Computed values

* Fe4GaAlB4 (space group Cmmm), spins alternating (001) planes: PBE mass density 6.497 g/cm^3, average nearest-neighbor distance 2.002 Å
* TiO2-II: PBE mass density 4.216 g/cm^3, average nearest-neighbor distance 1.877 Å, length of lattice vector a 4.580 Å, length of lattice vector b 5.576 Å, c-axis length 4.927 Å, shortest distance between titanium and a neighbouring atom 1.877 Å; vs experiment: density = 4.33 g/cm³ (columbite TiO2-II), a = 4.531, b = 5.501, c = 4.906 Å (powder, on the paper's own axes)
* In-Mg-Pb compound In2MgPb (space group P63/mmc): PBEsol mass density 6.896 g/cm^3, average nearest-neighbor distance 3.078 Å, length of lattice vector a 5.119 Å, c-axis length 9.787 Å, ⟨d_NN⟩ (In site, 11-fold coordination) 3.361 Å
* WP2 (space group C2/m): PBEsol mass density 9.408 g/cm^3, average nearest-neighbor distance 2.381 Å, length of lattice vector a 8.465 Å, length of lattice vector b 3.151 Å, c-axis length 7.455 Å, conventional unit cell angle β 119.2 degrees; vs experiment: density = 9.3 g/cm³ (α), a = 8.49, b = 3.162, c = 7.456 Å (alpha, monoclinic OsGe2-type, single crystal, single-crystal X-ray diffraction, on the paper's own axes)
* Sc3AlN4 (space group Cmmm): PBE mass density 4.192 g/cm^3, average nearest-neighbor distance 2.185 Å, length of lattice vector a 6.226 Å, length of lattice vector b 8.877 Å, c-axis length 3.123 Å, ⟨d_NN⟩ (Al site, 6-fold coordination) 2.162 Å
* SrHfSb2Se2 (space group P4mm): PBE mass density 7.049 g/cm^3, average nearest-neighbor distance 2.886 Å, length of lattice vector a 4.150 Å, c-axis length 9.133 Å, mean first-shell distance at the Se site 3.347 Å
* AgYOS (space group Pmm2): PBEsol mass density 5.688 g/cm^3, average nearest-neighbor distance 2.287 Å, length of lattice vector a 4.046 Å, length of lattice vector b 4.376 Å, c-axis length 4.037 Å, ⟨d_NN⟩ (Ag site, 4-fold coordination) 2.383 Å
* FeO4 (space group C2/c): r²SCAN+D3(BJ) mass density 3.140 g/cm^3, average nearest-neighbor distance 1.592 Å, length of lattice vector a 8.762 Å, length of lattice vector b 4.121 Å, c-axis length 7.861 Å, conventional unit cell angle β 116.7 degrees
* cobalt nickel silicide (CoNi3Si8) (space group Pm-3m), under biaxial strain of +1.6% in the (110) plane: PBEsol mass density 4.868 g/cm^3, average nearest-neighbor distance 2.319 Å, d_min(Co–first shell) 2.306 Å, distance from cobalt to the furthest atom in its first coordination sphere 2.328 Å, lattice strain Δd/d_0 of the (110) planes -1.117 %
* lead mercury selenide (PbHgSe2) (space group P-6m2): r²SCAN+rVV10 mass density 6.588 g/cm^3, average nearest-neighbor distance 2.702 Å, length of lattice vector a 4.295 Å, c-axis length 17.85 Å, ⟨d_NN⟩ (Hg site, 3-fold coordination) 2.562 Å
* MnVO3 (space group R3c): PBEsol mass density 5.750 g/cm^3, average nearest-neighbor distance 1.906 Å, length of lattice vector a 4.641 Å, c-axis length 14.29 Å, ⟨d_NN⟩ (Mn site, 6-fold coordination) 1.942 Å
* hafnium tin oxide (HfSnO4) (space group P21/m): PBE mass density 8.423 g/cm^3, average nearest-neighbor distance 2.065 Å, length of lattice vector a 5.963 Å, length of lattice vector b 3.496 Å, c-axis length 7.317 Å, conventional unit cell angle β 111.0 degrees